Task: estimate the PBE result for a SnF₂(001) slab (space group #92) (6.4 Å film).
Answer: conduction band minimum below the vacuum level 2.75 eV

Task: estimate the optB88-vdW result for a sheet of W2Mo3S3Se7 (space group Cm) (1 layer) (remark: doubtful).
Answer: conduction band minimum below the vacuum level 4.10 eV

Q: What does LDA give for a SiC(101̄0) slab (space group #194) (4.9 Å film)?
A: The conduction band minimum below the vacuum level is 5.91 eV.
In the lab, SiC (phase not stated) shows an electron affinity of 4 eV.

Q: What does PBE give for a hexagonal CdTe(112̄0) slab (11.7 Å film)?
A: The conduction band minimum below the vacuum level is 3.97 eV.
Experimentally, CdTe (F-43m) has an electron affinity of 4.28 eV.

Q: What does HSE06@PBE give for a 2D sheet of W₂Se₃Te (space group #31) (1 layer) (remark: doubtful)?
A: The conduction band minimum below the vacuum level is 2.92 eV.

Q: What does PBE+D3 give for a GeSi₂N₄(010) slab (space group #11) (4.4 Å film)?
A: The conduction band minimum below the vacuum level is 5.24 eV.

Q: What does r2SCAN give for a B1 AgCl(001) slab (5.4 Å film)?
A: The conduction band minimum below the vacuum level is 4.03 eV.
Experimentally, AgCl (Fm-3m) has an electron affinity of 3 eV.

Task: estimate the LDA result for a 2D sheet of 3R-ZrCl₂ (3 layers) (remark: doubtful).
Answer: conduction band minimum below the vacuum level 3.33 eV

Task: estimate the PBE result for an Al₂CS(112̄0) slab (space group #160) (6.9 Å film).
Answer: conduction band minimum below the vacuum level 3.72 eV

Q: What does PBEsol+SOC give for a (111) slab of Rb₂S (about 9 Å thick)?
A: The conduction band minimum below the vacuum level is 1.17 eV.

Task: estimate the PW91 result for a hexagonal-diamond Ge(112̄0) slab (4.0 Å film, hydrogen-capped).
Answer: conduction band minimum below the vacuum level 2.63 eV

Task: estimate the HSE06@PBE result for a zinc-blende InP(110) slab (space group #216) (16.6 Å film).
Answer: conduction band minimum below the vacuum level 3.89 eV
In experiments on it, the electron affinity is 4.38 eV (single crystal, (110) face, photoelectric threshold minus gap).

Q: What does PBE+D3(BJ) give for a 2D sheet of ZrSSe (space group #156) (2 layers)?
A: The conduction band minimum below the vacuum level is 5.21 eV.

Task: estimate the PW91 result for a Mg₂AsI(112̄0) slab (space group #160) (8.9 Å film).
Answer: conduction band minimum below the vacuum level 3.79 eV

Task: estimate the revPBE+D3(BJ) result for a Na3As-type Rb₃Sb(0001) slab (5.6 Å film).
Answer: conduction band minimum below the vacuum level 1.56 eV
As measured, Rb3Sb (cubic) has an electron affinity of 1.2 eV (p-type).

Task: estimate the WC result for an AuCu₃O₂(0001) slab (space group #166) (5.8 Å film).
Answer: conduction band minimum below the vacuum level 5.30 eV